- MgNi4P3 (P4/mmm): DFT-r2SCAN calculated density 5.82 g/cm³, energy relative to competing phases 7 meV atom⁻¹, crystal binding energy relative to isolated atoms 4.39 eV atom⁻¹, Fermi-level density of states 0.53 per eV per atom
- ThS2 (P4/nmm): vdW-DF3-opt2 average volume per atom 22.6 A^3/atom [observed: ThS2 (Pnma): volume = 22.29 Å³/atom (diffraction)]